First-principles data

r²SCAN+rVV10 run on PbGe3Se4 [Pm] finished: net magnetic moment = 0.00 μB per atom
r²SCAN run on HfSrN2 [P4/nmm] finished: net magnetic moment = 0.00 μB per atom
HSE run on ScYSrTe4 [P2/m] finished: net magnetic moment = 0.00 μB per atom
r²SCAN+U run on ilmenite TiNiO3 finished: net magnetic moment = 0.00 μB per atom [experiment: saturation moment per atom = 0.446 μB (in a saturating field, 1.5 K, pulsed-field magnetisation)]